Crystal, Space group, Case, measured, Method, Remark, Result
Mg4CdO5, Immm, -, -, DFT-LDA, -, S-wave velocity of the polycrystalline material 4.635 km s⁻¹; ΘD (elastic) 713.9 K
tetragonal tungsten trioxide(100) surface, "P4/ncc, no. 130", slab thickness = 13.4 Å, WO3 (P21/c): band gap = 2.8 eV (n-type), HSE, -, theoretical bandgap 2.15 eV
orthorhombic HfSnGeSiO8, "Pmmm, no. 47", -, -, GGA-PBE, -, hole eff. mass (directional harmonic avg.) 1.991 m₀; isotropic shear modulus μ (Hill approximation) 101.9 GPa; aggregate Young's modulus Y (VRH) 261.7 GPa; highest Γ-point phonon frequency of the simulation cell 867.9 1/cm; VRH Poisson's ratio 0.284; longitudinal sound speed in the polycrystalline material 7.125 km s⁻¹
monoclinic nickel phosphorus trisulfide, "C2/m, no. 12", "atomically thin sheet, 1L", -, DFT-LDA, not the ground state, work function Φ 5.29 eV
orthorhombic TiZrHfSiO8, "Imm2, no. 44", -, -, MACE-MPA-0 (machine-learned potential), doubtful: the cell and its end members may not have kept one structure, mixing energy relative to HfZrTi2O8 and HfZrSi2O8 in the Imm2 structure 2.095 meV atom⁻¹
TiTaCoAl3, Amm2, "(010) surface, 7.5 Å film", -, GGA-PBEsol, -, average DOS within approximately ±0.2 eV of the Fermi level 0.770 states/eV per atom; maximum local spin moment 0.000 μ_B
BaCu2S2, I4/mmm, "(100) surface, 5.8 Å film", -, PET-MAD-S 1.6 (machine-learned potential), -, surface energy 0.89 J/m^2
trigonal Al2GaCu2(11-20) surface, "P3m1, no. 156", slab thickness = 8.2 Å, -, rev-vdW-DF2, doubtful, average DOS within approximately ±0.2 eV of the Fermi level 0.266 states/eV per atom
cubic platinum, "Fm-3m, no. 225", -, -, GGA-PBEsol, -, average DOS within approximately ±0.4 eV of the Fermi level 1.508 states/eV per atom
trigonal HgCd2SeTe2(11-20) surface, "P3m1, no. 156", slab thickness = 6.7 Å, -, GGA-PBEsol, -, electron affinity χ 4.03 eV
zirconium, -, "(0001) slab, ≈8-Å-thick layer", -, r²SCAN, -, work function Φ 3.36 eV
zinc-blende aluminum antimonide(110) surface, -, slab thickness = 10.9 Å, -, GGA-PBE, doubtful: it includes the strain energy of another functional's geometry, surface energy 0.55 J/m^2
orthorhombic Ir2TaZrSi2, "Pmn21, no. 31", "neutral zirconium-on-silicon antisite defect (next to 4 Ir, 2 Ta and 3 Zr), 24-atom supercell, elemental reference states", -, GGA-PBEsol, -, defect formation enthalpy ΔHf 4.03 eV
orthorhombic MgGeCS, "Pmm2, no. 25", -, -, BLYP, doubtful, hole eff. mass (directional harmonic avg.) 0.807 m₀
orthorhombic WTaSi4(010) surface, "Cmmm, no. 65", slab thickness = 8.0 Å, -, optB86b-vdW, -, average DOS within approximately ±0.2 eV of the Fermi level 0.383 states/eV per atom
rhombohedral SnSiC2(11-20) surface, "R3m, no. 160", slab thickness = 10.0 Å, -, DFT-LDA, -, theoretical bandgap 0.38 eV
orthorhombic Nb2AsP(100) surface, "Imm2, no. 44", slab thickness = 5.0 Å, -, SevenNet-0 (machine-learned potential), -, surface energy 1.94 J/m^2
In2O3, Pbcn, "(010) surface, 11.2 Å film", -, GGA-PBE, -, surface energy 1.24 J/m^2
ilmenite-type calcium stannate, -, -, volume = 13.29 Å³/atom (diffraction), MACE-MPA-0+D3(BJ) (machine-learned potential), -, mean atomic volume 13.6 Å³ per atom
VSe2, P-3m1, "neutral V vacancy, 24-atom cell", -, PBE+D3(BJ), -, average DOS within approximately ±0.4 eV of the Fermi level 0.653 states/eV per atom; spin polarization around the Fermi energy 3.64 %; net μ_spin per cell 2.113 μ_B; maximum local spin moment 0.531 μ_B
cubic AuAgTi6, "Fm-3m, no. 225", "neutral missing silver atom, 32-site supercell", -, r²SCAN, -, average DOS within approximately ±0.4 eV of the Fermi level 1.485 states/eV per atom
Sn4Cu3Au, P-3m1, -, -, GGA-PBE, -, mean atomic volume 20.4 Å³ per atom
Hf2Nb2C2PN, I4/mmm, -, -, GGA-PBEsol, -, average DOS within approximately ±0.4 eV of the Fermi level 0.400 states/eV per atom
monoclinic AlInPAs(010) surface, "Cc, no. 9", slab thickness = 8.2 Å, -, RPBE, -, IP 5.16 eV